Simulation summary

Formula & Space group & Case & Functional & Remark & Result & observed \\
\hline
CAuClSe & Cmcm, no. 63 & (010) plane strained biaxially by -1.5% & SevenNet-0+D3(BJ) (machine-learned potential) & doubtful: it relaxed to a cell whose proportions differ from the given one's by over 8% & energy relative to the unstrained cell 0.811 meV/atom; mean in-plane stress, positive in tension -0.253 GPa & - \\
gamma-Si3N4 & Fd-3m & +1.5% biaxial strain in the (111) plane & DFT-HSE06 & - & theoretical band gap 4.43 eV & unstrained Si3N4 (cubic spinel, Fd-3m): band gap = 4.8 eV (powder, soft X-ray absorption and emission spectroscopy) \\
Al2Te5 & Cmc21, no. 36 & - & r²SCAN+rVV10 & - & volume 33.0 Å³/atom & - \\
AlMn5Pt6 & C2/m, no. 12 & - & DFT-r2SCAN & not the ground state & magnetic moment 1.81 μB/atom & - \\
C3H5N3O8 & Cmc21, no. 36 & -1.5% biaxial strain in (001), no Poisson relaxation & r²SCAN+D3(BJ) & doubtful & hole mass (harmonic mean over directions) 5.234 m_e & - \\
MoYN2 & R-3m, no. 166 & - & PET-OMAD-S (machine-learned potential) & - & elastic constant C44 175.1 GPa; Poisson's ratio (Hill average) 0.265; longitudinal speed of sound in a polycrystal 7.279 km/s; transverse speed of sound in a polycrystal 4.119 km/s; elastic Debye temperature 604.0 K & - \\
Mn5Mo3 & P4/mmm, no. 123 & - & DFT-r2SCAN & doubtful & formation energy 0.16 eV/atom & - \\
Ni2PtRu3 & Pmma, no. 51 & keeping the Fe3PtNi2 lattice & rev-vdW-DF2+SOC & - & density of states within about 0.4 eV of the Fermi level 1.271 states/eV per atom & - \\
Cd2SnS2Te & P-3m1 & - & DFT-PBEsol & - & formation energy -0.40 eV/atom & - \\
ordered Cd0.2Zn0.8S0.2Se0.8 & I-4m2, no. 119 & - & DFT-r2SCAN & - & volume 23.2 Å³/atom & - \\
HfCd4SiO8 & P2/m, no. 10 & - & SOGGA11 & doubtful: it includes the strain energy of another functional's geometry & formation energy -1.49 eV/atom & - \\
SnS2 & P42/nmc & - & DFT (LDA) & - & elastic constant C33 34.18 GPa; elastic constant C44 16.04 GPa; Poisson's ratio (Hill average) 0.298 & - \\
Y3Si7 & Cmmm, no. 65 & - & DFT-r2SCAN & - & formation energy -0.36 eV/atom & - \\
ordered MgMnS1.5Se0.5 & Cm, no. 8 & +1% axial strain in the [001] direction & DFT-PBEsol & - & largest spin moment on one atom 4.086 μB; energy relative to the unstrained cell 0.369 meV/atom; uniaxial stress, positive in tension 0.570 GPa & - \\
Mn2C & P63/mmc & - & DFT-r2SCAN & - & formation energy 0.19 eV/atom & - \\
C8H12S4 & P-1, no. 2 & P = 1 GPa & TASK & doubtful & hole mass (harmonic mean over directions) 2.277 m_e & - \\
Fe2Sr2NaN3 & C2/c, no. 15 & -4.5% uniaxial deformation along [100], cell otherwise fixed & DFT-r2SCAN & - & electron effective mass 1.52 m_e & - \\
Sb2S3 (antimony(III) sulfide) & P21/m, no. 11 & - & SOGGA & - & elastic Debye temperature 219.1 K & Sb2S3 (orthorhombic, Pnma): Debye temperature = 310 K \\
NbB3 & R-3m, no. 166 & - & PET-OMat-S (machine-learned potential) & - & lowest optical phonon at the zone centre (negative if imaginary) 136.7 cm⁻¹ & - \\
GaAl2As3 & P3m1 & +1.2% biaxial strain in the (0001) plane & DFT-HSE06 & - & theoretical band gap 1.85 eV & - \\
HfTi2Ni4Sb4 & Ama2 & on the lattice of HfTi2Pt4Sb4 & DFT-HSE06 & - & mean distance to the nearest neighbour 2.605 Å; mean distance from the Ni site to its 7 nearest neighbours 2.662 Å & - \\
Mn2Fe5Co3 & P2/m & - & DFT-PBEsol & doubtful & formation energy 0.03 eV/atom & - \\
AuKS2 & Cmcm, no. 63 & - & DFT-PBEsol & - & volume 31.1 Å³/atom & - \\
PdCoFeMn & I-4m2, no. 119 & - & DFT-PBEsol & not the ground state & bulk modulus 183 GPa & - \\
Mg4Pd3Cd & R-3m & - & DFT-r2SCAN & - & bulk modulus 88 GPa & - \\
CoRu5Ta2 & P4/mmm, no. 123 & (100) plane strained biaxially by -3% & PET-OMat-S (machine-learned potential) & - & energy relative to the unstrained cell 27.44 meV/atom; mean in-plane stress, positive in tension -11.08 GPa & - \\
V3Hf2Ta3C8 & P2/m & - & DFT-r2SCAN & - & theoretical band gap 0.00 eV & - \\
Al3Ni2Co3Ti2 & P4mm, no. 99 & - & AM05 & - & density of states within about 0.2 eV of the Fermi level 0.790 states/eV per atom; largest spin moment on one atom 0.010 μB & - \\
Cs2InF5 & P4/mmm & +1.5% biaxial strain in the (001) plane & GAM & - & theoretical band gap 5.02 eV & - \\
ordered In0.6Ga0.4Sb & I-4m2, no. 119 & +3% shear deformation between [110] and [001] & DFT-HSE06 & - & theoretical band gap 0.21 eV & - \\
Al6CrZr & P4/mmm, no. 123 & - & DFT-PBEsol & - & magnetic moment 0.21 μB/atom & - \\
HfZrSnSe6 & R-3 & R-3 order with 100% unlike pairs & HSE06+D3 & - & volume 26.4 Å³/atom & - \\